stannite Cu2ZnGeS4 (I-42m)
functional: PBEsol+D3(BJ)
calculated direct band gap: 0.500 eV
measured: band gap 2.25 eV (stannite, 300 K, direct)

orthorhombic indium monobromide (Cmcm)
functional: PBEsol
calculated direct band gap: 0.888 eV
measured: smallest direct gap 2.33 eV (2 K, polarised reflection)

triclinic C10H8BCl2N2 (P-1), at 4 GPa
functional: r2SCAN+D3(BJ)-ATM
remark: doubtful: the gap is so narrow that the bands may be crossed or inverted
calculated direct band gap: 0.267 eV

RbVBr6 (F-43m), on the lattice of CsVBr6
functional: HSEsol
calculated direct band gap: 1.419 eV
median optical transition energy: 3.645 eV

tetragonal Cs2GeI4 (I4/mmm)
functional: evGW0@r2SCAN
calculated direct band gap: 1.659 eV

trigonal NaCaLaBr6 (P3), on the lattice of NaSrLaBr6
functional: evGW0@r2SCAN
calculated direct band gap: 6.690 eV

WMoS3Se, freestanding sheet, +2% uniaxial strain in its plane, at right angles to a shortest lattice vector, other dimensions held
functional: PBEsol
calculated direct band gap: 1.604 eV

orthorhombic Rb4Mg2SnSi (Amm2)
functional: GW (G0W0@r2SCAN)
calculated direct band gap: 0.845 eV